Calculated properties

## cuprite (copper(I) oxide), (111) surface, slab thickness = 12.1 Å
PBEsol results
EA: 4.26 eV
expt.: Cu2O (cuprite, Pn-3m): electron affinity = 3.3 eV (approximate)

## ZrTiS2Se2 [P-3m1], neutral S vacancy, 24-atom cell, from the pure elements
MACE-MPA-0 (machine-learned potential) results
remark: doubtful: it includes the strain energy of another functional's geometry
E_f: 2.75 eV

## defect chalcopyrite CdGa2S4 [I-4]
PET-OMAD-S (machine-learned potential) results
mean atomic volume: 22.2 Å³/atom
expt.: volume = 22.37 Å³/atom (diffraction)

## YTaO4 [P21], (100) surface, 10.2 Å film
PBEsol results
EA: 3.80 eV

## BiSbTe3 [P2/m]
revPBE+D3(BJ) results
remark: doubtful: the gap is so narrow that the bands may be crossed or inverted
calculated lowest direct band-gap energy E_dir: 0.068 eV

## NbTaCS [Imm2]
MACE-MPA-0 (machine-learned potential) results
B0: 190 GPa

## orthorhombic tin monosulfide [Pnma], (110) surface, slab thickness = 7.6 Å
PBE results
⟨dNN⟩: 2.592 Å
film thickness (nucleus to nucleus): 6.457 Å
minimum interatomic distance: 2.544 Å

## SnSi2Ge3 [Pmn21], (100) surface, 4.0 Å film, hydrogen-capped
r2SCAN results
excess energy per unit surface area vs. the bulk and free H2 molecules: 0.245 J m-2

## Sn3S2Se4 [R3], atomically thin sheet, layer count 2
PBE+D3(BJ) results
remark: doubtful
EA: 5.40 eV

## Ta2ZrC3 [Immm], (001) surface, slab thickness = 14.5 Å
vdW-DF-cx results
WF: 4.15 eV

## Pb2K [Fd-3m], neutral potassium-site vacancy, 24-atom cell, K-rich growth conditions
PBEsol+D3(BJ) results
E_f: 2.07 eV

## SnGeTe2 [Cm], (010) surface, slab thickness = 4.3 Å
PBEsol results
calculated band gap: 0.47 eV

## titanium dioxide [Pnma], oxygen-site chlorine (2-fold site), 1 out of 16
PBEsol results
remark: doubtful
total magnetization of the cell: 0.181 μ_B
maximum spin magnetic moment on a single atom: 0.045 μ_B

## CuPtAsS2 [Cmc21], platinum-site nickel, 1 out of 6
revPBE results
mean density of states in a window of roughly ±0.4 eV centred on EF: 0.285 states/eV per atom

## CSi2 [Imma]
PBEsol results
formation enthalpy: 0.38 eV/atom

## WGeSi [I4mm], silicon-site indium, In doping level: 11.1%
r2SCAN results
a-axis length: 3.288 Å
unit-cell parameter c: 8.086 Å
mean dopant–neighbour distance over the 10 closest atoms: 2.748 Å
atomic volume change ΔΩ/Ω0: 2.411 %

## NbTa3C3 [R3m]
r2SCAN results
mean density of states in a window of roughly ±0.4 eV centred on EF: 0.287 states/eV per atom

## Pd5MgP [P4/mmm], magnesium-site copper, 1 out of 4
LDA results
remark: doubtful: it includes the strain energy of another functional's geometry
energy of substitution: 2.15 eV

## Sc2Te3 [R-3m]
r²SCAN+rVV10 results
remark: doubtful: it includes the strain energy of another functional's geometry
formation enthalpy: -1.38 eV/atom

## NiFe4 [I4/m], (110) surface, slab thickness = 8.9 Å
PBEsol results
γ_surf: 2.99 J m-2

## TiMoAl10 [P312]
PBEsol results
a-axis length: 4.910 Å
unit-cell parameter c: 8.960 Å

## zinc-blende AlAs [F-43m], neutral As-on-Al antisite, 32-atom cell
HSE06@PBE results
calculated largest gap near EF: 0.861 eV
calculated E_LUMO − E_HOMO: 0.861 eV
expt.: undoped AlAs (F-43m): band gap = 2.16 eV (approximate)

## ferroelectric orthorhombic hafnia, (010) surface, slab thickness = 15.1 Å
LDA results
ionization potential (IP): 7.47 eV

## hafnium germanate [Cmmm], neutral hafnium-site vacancy, 48 atoms per supercell, pure elements as reference
PBE results
remark: doubtful
E_f: 15.27 eV

## GaAu [C2]
RPBE results
remark: doubtful: the k-mesh, or the interpolation on it, may be too coarse
mean density of states in a window of roughly ±0.4 eV centred on EF: 0.263 states/eV per atom

## AlGa2P2As [P3m1]
r2SCAN results
remark: doubtful: it includes the strain energy of another functional's geometry
formation enthalpy: -0.56 eV/atom

## AlGa2InSe6 [R3], neutral gallium interstitial, 30 atoms per supercell, pure elements as reference
PBEsol results
E_f: -0.23 eV

## NiSi [Pmmn], (110) surface, 8.9 Å film
PW91 results
mean density of states in a window of roughly ±0.2 eV centred on EF: 0.263 states/eV per atom

## NbTaC [P3m1], (11-20) surface, slab thickness = 4.7 Å
PBEsol results
γ_surf: 3.49 J m-2

## Ag2Mg [Immm]
PET-OMAD-S (machine-learned potential) results
polycrystalline shear modulus in the Voigt-Reuss-Hill approximation: 25.23 GPa
polycrystalline Young's modulus (Hill): 68.65 GPa
Poisson's ratio (Voigt–Reuss–Hill average): 0.360
longitudinal acoustic velocity (polycrystalline average): 3.866 km s⁻¹
vt (polycrystal): 1.807 km s⁻¹
Debye temperature from elastic wave velocities: 234.7 K

## CoIrSi2, (001)-oriented film, ~9 Å thick, outermost Ir replaced by Pt
WC results
calculated band gap: 0.00 eV

## In4Te2SeS [Cm], atomically thin sheet, 1-layer
LDA results
remark: doubtful
EA: 4.31 eV